LiCo2Ge (Fm-3m): theory against experiment

Volume. Calculations give 10.48 Å³/atom with SCAN, 11.02 Å³/atom with PET-OMat-S (machine-learned potential), 10.73 Å³/atom with WC, 10.78 Å³/atom with r2SCAN-L, 10.48 Å³/atom with HSE06, 10.51 Å³/atom with PET-OMAD-S (machine-learned potential), 10.98 Å³/atom with PBE, 10.51 Å³/atom with AM05, 10.77 Å³/atom with r²SCAN, 10.53 Å³/atom with r2SCAN+rVV10, 10.54 Å³/atom with PBEsol, 11.07 Å³/atom with optPBE-vdW and 10.16 Å³/atom with LDA. In the lab it is 11.41 Å³/atom (diffraction).

Lattice constant a. Calculations give 5.54 Å with r²SCAN and 5.527 Å with PBEsol. Experiment gives 5.673 Å (diffraction).